{"compound": "Zr6Ni16Ga7", "space_group": "Fm-3m", "method": "r2SCAN", "remark": "metallic, and in good metals electrons carry most of the heat", "Pugh's ratio B/G": 2.22, "longitudinal sound velocity [km s⁻¹]": 5.78, "v_t [km s⁻¹]": 3.07, "average sound velocity [km s⁻¹]": 3.43, "Θ_D [K]": 429, "minimum lattice thermal conductivity [W/(m K)]": 1.2}
{"compound": "Na4 O5 Te1", "space_group": "P-1", "method": "r2SCAN", "Pugh's ratio B/G": 1.45, "longitudinal sound velocity [km s⁻¹]": 5.54, "v_t [km s⁻¹]": 3.32, "average sound velocity [km s⁻¹]": 3.68, "Θ_D [K]": 476, "minimum lattice thermal conductivity [W/(m K)]": 1.3}
{"compound": "Ti2TaNb3 intermetallic", "space_group": "P-1", "method": "r2SCAN", "remark": "metallic, and in good metals electrons carry most of the heat", "Pugh's ratio B/G": 4.05, "longitudinal sound velocity [km s⁻¹]": 4.87, "v_t [km s⁻¹]": 2.10, "average sound velocity [km s⁻¹]": 2.37, "Θ_D [K]": 271, "minimum lattice thermal conductivity [W/(m K)]": 0.74}
{"compound": "YTa6Sn6 intermetallic", "space_group": "P6/mmm", "method": "r2SCAN", "remark": "metallic, and in good metals electrons carry most of the heat", "Pugh's ratio B/G": 1.55, "longitudinal sound velocity [km s⁻¹]": 4.75, "v_t [km s⁻¹]": 2.80, "average sound velocity [km s⁻¹]": 3.10, "Θ_D [K]": 334, "minimum lattice thermal conductivity [W/(m K)]": 0.75}
{"compound": "MgCrRh4In2", "space_group": "P4/mmm", "method": "r2SCAN", "remark": "metallic, and in good metals electrons carry most of the heat", "Pugh's ratio B/G": 2.18, "longitudinal sound velocity [km s⁻¹]": 5.26, "v_t [km s⁻¹]": 2.81, "average sound velocity [km s⁻¹]": 3.14, "Θ_D [K]": 376, "minimum lattice thermal conductivity [W/(m K)]": 0.98}
{"compound": "copper indium selenide (CuInSe2)", "space_group": "I-42m", "method": "r²SCAN+rVV10", "Pugh's ratio B/G": 2.44, "longitudinal sound velocity [km s⁻¹]": 2.78, "v_t [km s⁻¹]": 1.43, "average sound velocity [km s⁻¹]": 1.60, "Θ_D [K]": 162, "minimum lattice thermal conductivity [W/(m K)]": 0.36, "experimental value": "CuInSe2 (I-42d): transverse speed of sound 1.982 km/s (polycrystal, 295 K, ultrasonic pulse-echo), mean speed of sound 2.229 km/s (polycrystal, 295 K, ultrasonic pulse-echo); CuInSe2 (chalcopyrite, I-42d): Debye temperature 218 K; CuInSe2 (diamond-like, I-42d): longitudinal speed of sound 3.77 km/s (literature experiment)"}
{"compound": "Y2IrO6", "space_group": "P42/mnm", "method": "r2SCAN", "Pugh's ratio B/G": 2.77, "longitudinal sound velocity [km s⁻¹]": 6.27, "v_t [km s⁻¹]": 3.10, "average sound velocity [km s⁻¹]": 3.48, "Θ_D [K]": 435, "minimum lattice thermal conductivity [W/(m K)]": 1.2}
{"compound": "BaSr2Zn9 intermetallic", "space_group": "R-3m", "method": "r2SCAN", "remark": "metallic, and in good metals electrons carry most of the heat", "Pugh's ratio B/G": 2.27, "longitudinal sound velocity [km s⁻¹]": 3.59, "v_t [km s⁻¹]": 1.89, "average sound velocity [km s⁻¹]": 2.12, "Θ_D [K]": 229, "minimum lattice thermal conductivity [W/(m K)]": 0.54}
{"compound": "Sc2PtZn", "space_group": "P4/mmm", "method": "r2SCAN", "remark": "metallic, and in good metals electrons carry most of the heat", "Pugh's ratio B/G": 2.16, "longitudinal sound velocity [km s⁻¹]": 4.65, "v_t [km s⁻¹]": 2.49, "average sound velocity [km s⁻¹]": 2.78, "Θ_D [K]": 316, "minimum lattice thermal conductivity [W/(m K)]": 0.78}
{"compound": "B1 Cu1 N1 Y1", "space_group": "P4/nmm", "method": "r2SCAN", "remark": "metallic, and in good metals electrons carry most of the heat", "Pugh's ratio B/G": 1.65, "longitudinal sound velocity [km s⁻¹]": 7.02, "v_t [km s⁻¹]": 4.06, "average sound velocity [km s⁻¹]": 4.51, "Θ_D [K]": 590, "minimum lattice thermal conductivity [W/(m K)]": 1.6}
{"compound": "O8 P2 Rb2 Sn1", "space_group": "P-3", "method": "r2SCAN", "Pugh's ratio B/G": 2.02, "longitudinal sound velocity [km s⁻¹]": 4.54, "v_t [km s⁻¹]": 2.48, "average sound velocity [km s⁻¹]": 2.76, "Θ_D [K]": 326, "minimum lattice thermal conductivity [W/(m K)]": 0.83}
{"compound": "rubidium sodium chromium fluoride (Rb2NaCrF6)", "space_group": "Fm-3m", "method": "r²SCAN+U", "Pugh's ratio B/G": 1.67, "longitudinal sound velocity [km s⁻¹]": 4.67, "v_t [km s⁻¹]": 2.69, "average sound velocity [km s⁻¹]": 2.99, "Θ_D [K]": 362, "minimum lattice thermal conductivity [W/(m K)]": 0.93}
{"compound": "magnesium iridium tantalum oxide (MgIrTaO6)", "space_group": "P4_2nm", "method": "r2SCAN", "Pugh's ratio B/G": 2.08, "longitudinal sound velocity [km s⁻¹]": 6.33, "v_t [km s⁻¹]": 3.43, "average sound velocity [km s⁻¹]": 3.82, "Θ_D [K]": 511, "minimum lattice thermal conductivity [W/(m K)]": 1.5}
{"compound": "Sr3CaAl8", "space_group": "R3m", "method": "r2SCAN", "remark": "metallic, and in good metals electrons carry most of the heat", "Pugh's ratio B/G": 1.30, "longitudinal sound velocity [km s⁻¹]": 5.90, "v_t [km s⁻¹]": 3.64, "average sound velocity [km s⁻¹]": 4.01, "Θ_D [K]": 420, "minimum lattice thermal conductivity [W/(m K)]": 0.91}
{"compound": "iridium silicide (Ir3Si5)", "space_group": "P2_1/c", "method": "r2SCAN", "Pugh's ratio B/G": 1.71, "longitudinal sound velocity [km s⁻¹]": 5.99, "v_t [km s⁻¹]": 3.44, "average sound velocity [km s⁻¹]": 3.82, "Θ_D [K]": 463, "minimum lattice thermal conductivity [W/(m K)]": 1.2}
{"compound": "Ba2Ni2Rh intermetallic", "space_group": "R-3m", "method": "r²SCAN+rVV10", "remark": "metallic, and in good metals electrons carry most of the heat", "Pugh's ratio B/G": 2.94, "longitudinal sound velocity [km s⁻¹]": 2.94, "v_t [km s⁻¹]": 1.42, "average sound velocity [km s⁻¹]": 1.60, "Θ_D [K]": 156, "minimum lattice thermal conductivity [W/(m K)]": 0.35}
{"compound": "MgPt4Ga2Al", "space_group": "R-3m", "method": "r2SCAN", "remark": "metallic, and in good metals electrons carry most of the heat", "Pugh's ratio B/G": 3.25, "longitudinal sound velocity [km s⁻¹]": 3.95, "v_t [km s⁻¹]": 1.84, "average sound velocity [km s⁻¹]": 2.08, "Θ_D [K]": 250, "minimum lattice thermal conductivity [W/(m K)]": 0.70}
{"compound": "strontium magnesium gallium germanide (SrMg2GaGe)", "space_group": "I4mm", "method": "r2SCAN", "remark": "metallic, and in good metals electrons carry most of the heat", "Pugh's ratio B/G": 1.22, "longitudinal sound velocity [km s⁻¹]": 5.10, "v_t [km s⁻¹]": 3.19, "average sound velocity [km s⁻¹]": 3.52, "Θ_D [K]": 365, "minimum lattice thermal conductivity [W/(m K)]": 0.78}
{"compound": "Ca1 Mn2 O10 P2", "space_group": "Fddd", "method": "r²SCAN+U", "Pugh's ratio B/G": 1.60, "longitudinal sound velocity [km s⁻¹]": 8.15, "v_t [km s⁻¹]": 4.76, "average sound velocity [km s⁻¹]": 5.28, "Θ_D [K]": 717, "minimum lattice thermal conductivity [W/(m K)]": 2.0}
{"compound": "O6 P1 Pb1 V1", "space_group": "P2_1/c", "method": "r2SCAN", "Pugh's ratio B/G": 2.45, "longitudinal sound velocity [km s⁻¹]": 4.70, "v_t [km s⁻¹]": 2.42, "average sound velocity [km s⁻¹]": 2.71, "Θ_D [K]": 344, "minimum lattice thermal conductivity [W/(m K)]": 0.96}
{"compound": "NbV3W intermetallic", "space_group": "C2/m", "method": "r2SCAN", "remark": "metallic, and in good metals electrons carry most of the heat", "Pugh's ratio B/G": 4.43, "longitudinal sound velocity [km s⁻¹]": 4.77, "v_t [km s⁻¹]": 1.99, "average sound velocity [km s⁻¹]": 2.25, "Θ_D [K]": 272, "minimum lattice thermal conductivity [W/(m K)]": 0.81}
{"compound": "CaLa2Co", "space_group": "R-3m", "method": "r2SCAN", "remark": "metallic, and in good metals electrons carry most of the heat", "Pugh's ratio B/G": 2.76, "longitudinal sound velocity [km s⁻¹]": 2.75, "v_t [km s⁻¹]": 1.36, "average sound velocity [km s⁻¹]": 1.52, "Θ_D [K]": 139, "minimum lattice thermal conductivity [W/(m K)]": 0.29}
{"compound": "C4H4Li2O6", "space_group": "Cc", "method": "r²SCAN+rVV10", "Pugh's ratio B/G": 2.04, "longitudinal sound velocity [km s⁻¹]": 5.45, "v_t [km s⁻¹]": 2.97, "average sound velocity [km s⁻¹]": 3.31, "Θ_D [K]": 475, "minimum lattice thermal conductivity [W/(m K)]": 1.5}
{"compound": "Ba3Au2 intermetallic", "space_group": "R-3c", "method": "r2SCAN", "remark": "metallic, and in good metals electrons carry most of the heat", "Pugh's ratio B/G": 2.40, "longitudinal sound velocity [km s⁻¹]": 2.32, "v_t [km s⁻¹]": 1.20, "average sound velocity [km s⁻¹]": 1.35, "Θ_D [K]": 113, "minimum lattice thermal conductivity [W/(m K)]": 0.21}
{"compound": "Hf4AgAuN2", "space_group": "Amm2", "method": "r2SCAN", "remark": "metallic, and in good metals electrons carry most of the heat", "Pugh's ratio B/G": 2.09, "longitudinal sound velocity [km s⁻¹]": 4.58, "v_t [km s⁻¹]": 2.48, "average sound velocity [km s⁻¹]": 2.77, "Θ_D [K]": 330, "minimum lattice thermal conductivity [W/(m K)]": 0.85}
{"compound": "Zr(HPO3)2", "space_group": "P-3m1", "method": "r²SCAN+rVV10", "Pugh's ratio B/G": 1.62, "longitudinal sound velocity [km s⁻¹]": 5.17, "v_t [km s⁻¹]": 3.01, "average sound velocity [km s⁻¹]": 3.34, "Θ_D [K]": 431, "minimum lattice thermal conductivity [W/(m K)]": 1.2}
{"compound": "rubidium copper neptunium sulfide (RbCuNpS3)", "space_group": "Cmcm", "method": "r2SCAN", "Pugh's ratio B/G": 1.60, "longitudinal sound velocity [km s⁻¹]": 3.52, "v_t [km s⁻¹]": 2.06, "average sound velocity [km s⁻¹]": 2.28, "Θ_D [K]": 232, "minimum lattice thermal conductivity [W/(m K)]": 0.50}
{"compound": "C1 N4 Ti8", "space_group": "R-3m", "method": "r2SCAN", "remark": "metallic, and in good metals electrons carry most of the heat", "Pugh's ratio B/G": 1.88, "longitudinal sound velocity [km s⁻¹]": 8.44, "v_t [km s⁻¹]": 4.71, "average sound velocity [km s⁻¹]": 5.24, "Θ_D [K]": 688, "minimum lattice thermal conductivity [W/(m K)]": 1.9}
{"compound": "Pt2Ga intermetallic", "space_group": "Fm-3m", "method": "r2SCAN", "remark": "metallic, and in good metals electrons carry most of the heat", "Pugh's ratio B/G": 3.79, "longitudinal sound velocity [km s⁻¹]": 4.09, "v_t [km s⁻¹]": 1.81, "average sound velocity [km s⁻¹]": 2.04, "Θ_D [K]": 239, "minimum lattice thermal conductivity [W/(m K)]": 0.66}
{"compound": "zirconium tantalum sulfide (ZrTaS4)", "space_group": "P2/m", "method": "r²SCAN+rVV10", "remark": "metallic, and in good metals electrons carry most of the heat", "Pugh's ratio B/G": 1.41, "longitudinal sound velocity [km s⁻¹]": 4.00, "v_t [km s⁻¹]": 2.42, "average sound velocity [km s⁻¹]": 2.67, "Θ_D [K]": 289, "minimum lattice thermal conductivity [W/(m K)]": 0.65}
{"compound": "lanthanum bismuth telluride (LaBi3Te6)", "space_group": "P2_1/m", "method": "r²SCAN+rVV10", "Pugh's ratio B/G": 2.39, "longitudinal sound velocity [km s⁻¹]": 2.68, "v_t [km s⁻¹]": 1.39, "average sound velocity [km s⁻¹]": 1.55, "Θ_D [K]": 141, "minimum lattice thermal conductivity [W/(m K)]": 0.28}
{"compound": "AgGaAl14", "space_group": "Amm2", "method": "r2SCAN", "remark": "metallic, and in good metals electrons carry most of the heat", "Pugh's ratio B/G": 2.80, "longitudinal sound velocity [km s⁻¹]": 6.10, "v_t [km s⁻¹]": 3.00, "average sound velocity [km s⁻¹]": 3.37, "Θ_D [K]": 397, "minimum lattice thermal conductivity [W/(m K)]": 1.1}